First-principles data

Compound	Symmetry	System	Functional	Remark	Result	experimental value
PbMoF6	R-3m, no. 166	-	DFT-HSE06	-	net moment 0.25 μB per atom	-
Y2NiZn	P4/mmm, no. 123	-	DFT-PBEsol	-	density of states within about 0.2 eV of the Fermi level 0.610 states/eV per atom; mean Fermi velocity 4.318 10⁵ m/s; shear modulus (Hill average) 36.33 GPa; Young's modulus (Hill average) 94.37 GPa; elastic constant C11 132.0 GPa; elastic constant C12 53.08 GPa	-
ScRh2CuB	P4/mmm, no. 123	-	DFT (LDA)	-	density of states within about 0.2 eV of the Fermi level 0.331 states/eV per atom	-
Ag2HfSeO6	R3, no. 146	-	DFT-PBEsol	-	volume 12.8 Å³ per atom	-
iron tribromide (FeBr3)	R-3, no. 148	at 0.5 GPa	DFT (LDA)	-	largest spin moment on one atom 3.748 μB	FeBr3 (R-3) at ambient pressure: ordered moment = 4.9 μB (single crystal, for Fe, 4.8 K, single-crystal neutron diffraction)
C7H7NO3S	P-1, no. 2	-	SevenNet-0+D3(BJ) (machine-learned potential)	doubtful: it relaxed to a cell whose proportions differ from the given one's by over 8%	energy of formation -0.23 eV per atom	-
Fe2Al3	I4/mmm, no. 139	-	MACE-MPA-0 (machine-learned potential)	-	shear modulus (Hill average) 97.89 GPa; Young's modulus (Hill average) 240.9 GPa; elastic constant C11 228.1 GPa; elastic constant C12 118.4 GPa; elastic constant C13 105.2 GPa; elastic constant C33 228.6 GPa	-
Cs2FeBrF6	I4/mmm	+2.4% uniaxial strain along [110]	DFT-r2SCAN	-	volume 20.3 Å³ per atom	-
PbN3Br	P21/m, no. 11	-	r2SCANh	-	onset of strong absorption (10 per μm) 3.979 eV; reflectance at 589 nm 17.53 %; refractive index at 589 nm 2.441; extinction coefficient at 589 nm 0.000; refractive index at 193 nm 1.838; extinction coefficient at 193 nm 1.880	-
ZnLi7	Fm-3m	-	BEEF-vdW	-	density of states within about 0.2 eV of the Fermi level 0.468 states/eV per atom	-
SrTaH7	P21/m, no. 11	at 12 GPa	LMBJ	doubtful	mean electron mass 2.04 electron masses	-
Sb2InSn	Cmmm, no. 65	-	MACE-MPA-0 (machine-learned potential)	-	energy of formation 0.00 eV per atom	-
Rb6GaBAs4	C2, no. 5	-	vdW-DF-C09	doubtful	hole mass (harmonic mean over directions) 2.564 m_e	-
NaC9H7O7	P-1, no. 2	-1.5% uniaxial strain along [001]	r2SCAN+D3(BJ)	doubtful	hole mass (harmonic mean over directions) 2.498 m_e	-
Ge3H10Cl2N2O4	P-1, no. 2	-	rVV10	-	shear modulus (Hill average) 4.53 GPa; Young's modulus (Hill average) 12.42 GPa; Poisson's ratio (Hill average) 0.371	-
V3C	Pnma, no. 62	-	DFT-r2SCAN	-	density of states within about 0.4 eV of the Fermi level 0.755 states/eV per atom; energy relative to the Cmcm structure 24.22 meV/atom	-